DFT results

RhAu8 (I4/mmm) / SOGGA / D(E) averaged from about 0.2 eV below to about 0.2 eV above E_F: 0.504 states/eV per atom
monoclinic Ge3 Sr1 Te4 (Pm) / evGW0@r2SCAN / onset energy of strong light absorption (abs. coeff. 10/μm): 1.295 eV / R at 589 nm: 48.31 % / real part of the complex refractive index at 589 nm: 4.371 / absorption index k at 589 nm: 2.231 / real part of the complex refractive index at 193 nm: 1.196 / absorption index k at 193 nm: 2.035
orthorhombic Al2 Ga1 In3 Sb6 (C222) / evGW@r2SCAN / calculated band gap E_g: 1.01 eV
triclinic Ag3 Al4 Mg2 Pd1 (P1) / SCAN / D(E) averaged from about 0.2 eV below to about 0.2 eV above E_F: 0.272 states/eV per atom
triclinic C10H12N2O8S2 (P-1), at 1 GPa / HSE06+D3(BJ) / calculated smallest direct gap: 5.142 eV
trigonal Pb3 S1 Se2 (P-3m1), -1.5% biaxial strain in the (0001) plane / r²SCAN / unit cell dimension a: 4.256 angstrom / length of lattice vector c: 10.74 angstrom / density: 7.995 g/cm3 / average distance from each atom to its closest neighbor: 3.028 angstrom / minimum first-shell distance around S: 2.990 angstrom / distance from sulfur to the furthest atom in its first coordination sphere: 2.990 angstrom
monoclinic Pd1 Te5 (C2/m) / PBEsol+SOC / calculated band gap E_g: 0.00 eV
trigonal Mo2 Se1 Te7 W2 (P3m1), +2% uniaxial strain along [1-100] / r2SCANh / calculated band gap E_g: 0.77 eV
trigonal Al1 As2 In5 N4 (P3m1) / GGA-PBEsol / V/N: 18.1 Å³ per atom
HfFe2In (P4/mmm) / r²SCAN / D(E) averaged from about 0.2 eV below to about 0.2 eV above E_F: 0.860 states/eV per atom / Fermi velocity averaged over the Fermi surface: 2.814 10⁵ m/s / spin polarization near E_F: -33.88 % / largest local magnetic moment (spin contribution): 2.645 μ_B
Mg2CdZnS4 (Cm) / CHGNet 0.3.0 (machine-learned potential) / V/N: 23.1 Å³ per atom
YbBiO4 (I41/amd), on the lattice of YbVO4 / HSE (remark: 4f levels left out) / calculated band gap E_g: 2.71 eV
InGaTi5Sb7 (R3m) / TASK / D(E) averaged from about 0.4 eV below to about 0.4 eV above E_F: 0.497 states/eV per atom / spin polarization near E_F: 55.97 % / largest local magnetic moment (spin contribution): 1.516 μ_B
monoclinic Ag2 Ba1 Ge1 S1 Se3 (Cm) / GGA-PBEsol / ΔH_f: -0.71 eV atom⁻¹
Cd4ZnS5 (I-4m2), -2.4% biaxial strain in the (001) plane / BEEF-vdW / 50th-percentile optical transition energy: 5.597 eV / energy relative to the unstrained structure: 5.369 meV atom⁻¹ / average in-plane stress (σ_xx + σ_yy)/2 (tensile > 0): -1.312 GPa
hexagonal As1 Nb1 Ni1 (P-62m) / HISS / D(E) averaged from about 0.2 eV below to about 0.2 eV above E_F: 0.413 states/eV per atom
Sc4BiTeSeS (P2/m) / r²SCAN / ΔH_f: -1.51 eV atom⁻¹
tetragonal O4 U1 Y1 (P4/mmm), +0.8% biaxial strain in the (001) plane / GGA-PBEsol / unit cell dimension a: 3.765 angstrom / length of lattice vector c: 5.284 angstrom / density: 8.667 g/cm3 / average distance from each atom to its closest neighbor: 2.278 angstrom / minimum first-shell distance around Y: 2.334 angstrom / distance from yttrium to the furthest atom in its first coordination sphere: 2.334 angstrom
CdHg3Zn3Se7 (R3m) / Stillinger-Weber (force field) (remark: without LO-TO splitting) / highest phonon wavenumber at q = 0 (without LO–TO splitting): 319 cm⁻¹
Zr2MoSb (P4/mmm) / PET-OMat-S (machine-learned potential) / V/N: 20.5 Å³ per atom
TiS (P-6m2) / vdW-DF-cx / single-crystal elastic constant C13: 97.78 GPa / single-crystal elastic constant C33: 346.8 GPa / single-crystal elastic constant C44: 153.8 GPa / Poisson's ratio (Hill): 0.214 / aggregate compressional wave velocity V_P: 8.069 km/s / S-wave velocity of the polycrystalline material: 4.869 km/s
orthorhombic Al1 Mn5 (Cmmm) / GGA-PBEsol / net magnetization: 0.56 μ_B/atom
Nb2MoSi2 (P4/mbm) / PET-OMat-S (machine-learned potential) / bulk modulus B_0: 200 GPa
tetragonal Pt1 Rh2 V3 (P4/mmm) / MS-PBEl / ΔH_f: -0.52 eV atom⁻¹
tetragonal Ir2 V1 Zn1 (P4/mmm) / GGA-PBEsol / bulk modulus B_0: 253 GPa
monoclinic Al1 Cu2 In1 O4 (P2/m) / r²SCAN / ΔH_f: -1.78 eV atom⁻¹
cubic Ba1 Bi1 Cs1 Hg1 (F-43m) / HSE / ΔH_f: -0.62 eV atom⁻¹
NaAg2AlCl6 (R3), +2.4% biaxial strain in the (10-10) plane, other dimensions held / GGA-PBEsol / reciprocal of the direction-averaged inverse hole effective mass: 3.604 m_e / energy relative to the unstrained structure: 3.721 meV atom⁻¹ / average in-plane stress (σ_xx + σ_yy)/2 (tensile > 0): 1.533 GPa
Mg2Hg2ZnTe5 (R3m), R3m order with 0% unlike pairs / r²SCAN / unit cell dimension a: 4.558 angstrom / length of lattice vector c: 55.76 angstrom / density: 5.727 g/cm3 / average distance from each atom to its closest neighbor: 2.768 angstrom
orthorhombic Ru1 Ti1 (Imma) / RPA@r2SCAN / ΔH_f: -0.51 eV atom⁻¹; vs experiment: Ru1 Ti1 (Pm-3m): formation enthalpy -154 kJ/mol (calorimetry)
tetragonal C4 Mo1 V5 (P4/m) / GFN1-xTB (tight binding) / single-crystal elastic constant C44: 63.31 GPa / Poisson's ratio (Hill): 0.346 / aggregate compressional wave velocity V_P: 5.878 km/s / S-wave velocity of the polycrystalline material: 2.849 km/s / θ_D from the mean sound velocity: 452.0 K
hexagonal Mo1 Se1 Te3 Ti1 (P-6m2), on the lattice of NbMoSeTe3 / LDA / calculated band gap E_g: 0.00 eV